DFT results

1. Ca<sub>6</sub>Ge<sub>2</sub>Se<sub>3</sub>S<sub>5</sub> (space group Cm): a calculation of effective masses (r2SCAN on HSE06's structure, without spin-orbit coupling) smallest principal effective mass of holes 0.21 m_0, effective hole mass m<sub>h</sub>* along the direction of largest mass 0.26 m_0, separation ΔE between the top valence band and the next lower band at the hole band edge 0.58 eV, minimum energy separation to the next conduction band for states near the CBM 0.06 eV, minimum splitting between the top two valence bands near the VBM 0.48 eV, largest r²SCAN effective mass of either carrier type along any direction 1.01 m_0
2. SrCdBiH (space group P-3m1): DFT-HSE06 computed min. direct gap 0.52 eV
3. Ga<sub>2</sub>(HPO<sub>3</sub>)<sub>3</sub>·4H<sub>2</sub>O (space group P2<sub>1</sub>): DFT-r2SCAN E<sub>form</sub> -1.5 eV per atom
4. perovskite lanthanum tungsten nitride: DFT-HSE06 computed min. direct gap 2.27 eV, computed energy gap including spin-orbit interaction 1.94 eV; vs experimental value: smallest direct gap = 2.2 eV (powder), band gap = 1.2 eV (powder)
5. SrSb<sub>2</sub>Te (space group P4/mmm), wavelength: 532, thickness: 10: DFT-PBEsol chroma 7, total solar absorptance of a smooth, flat surface 22 %, luminous transmittance in daylight (10 nm film) 29 %, width of the hyperbolic energy window 0.00 eV, polarised reflectance contrast ΔR at 532 nm 6 points
6. BaAgSeF (space group P4/nmm): DFT-HSE06 computed min. direct gap 2.33 eV
7. NaCuP (space group P6<sub>3</sub>/mmc): r2SCAN+rVV10 E<sub>form</sub> -0.3 eV per atom
8. tetragonal PdBi<sub>2</sub>: DFT-r2SCAN room-temperature resistivity 40 uOhm cm